{"formula": "InGa₂AlP₄", "sg": "I4̄2m", "xc": "DFT-PBEsol", "V/N [Å³ per atom]": 21}
{"formula": "AlGaS₂Se", "sg": "Cm", "xc": "DFT (LDA)", "V/N [Å³ per atom]": 21}
{"formula": "Ag₂Ga₂GeO₆", "sg": "C2/m", "xc": "MACE-MPA-0+D3(BJ) (machine-learned potential)", "V/N [Å³ per atom]": 13}
{"formula": "ScZrV₂Bi₂", "sg": "I4mm", "xc": "SCAN+rVV10", "V/N [Å³ per atom]": 20}
{"formula": "Ar", "sg": "Pm3̄n", "xc": "r2SCAN+D3(BJ)-ATM+SOC", "V/N [Å³ per atom]": 40}
{"formula": "Ti₃GeO₈", "sg": "C222", "xc": "DFT-PBEsol", "V/N [Å³ per atom]": 11}
{"formula": "Rb₂ZnF₆", "sg": "Fm3̄m", "xc": "DFT (r2SCAN)", "V/N [Å³ per atom]": 17}
{"formula": "beta-cristobalite SiO₂", "sg": "I4̄2d", "xc": "Tersoff (force field)", "V/N [Å³ per atom]": 16, "measured": "SiO2 (P3221): volume 13.03 Å³/atom (diffraction)"}
{"formula": "Pb₂GeSn", "sg": "Pmm2", "xc": "optB88-vdW", "V/N [Å³ per atom]": 37}
{"formula": "elpasolite Cs₂LiYBr₆", "xc": "PBE0", "V/N [Å³ per atom]": 34}
{"formula": "Fe₂Pd₄CuPt", "sg": "Cmmm", "xc": "DFT-PBEsol", "V/N [Å³ per atom]": 14}
{"formula": "Y₄RuNi₃", "sg": "P4/mmm", "xc": "rev-vdW-DF2", "V/N [Å³ per atom]": 19}
{"formula": "ZrIrCoAl", "sg": "F4̄3m", "case": "-1.2% isotropic strain within the (001) plane", "xc": "hybrid DFT (HSE06)", "V/N [Å³ per atom]": 15}
{"formula": "LaPd₂Au₄", "sg": "I4/mmm", "xc": "PET-MAD-S 1.6 (machine-learned potential)", "V/N [Å³ per atom]": 19}
{"formula": "Be₂Hg₂Se₃S", "sg": "Pm", "xc": "optPBE-vdW", "V/N [Å³ per atom]": 23}
{"formula": "CuSbS", "sg": "C2/m", "case": "pressure: 3 GPa", "xc": "DFT (r2SCAN)", "V/N [Å³ per atom]": 20}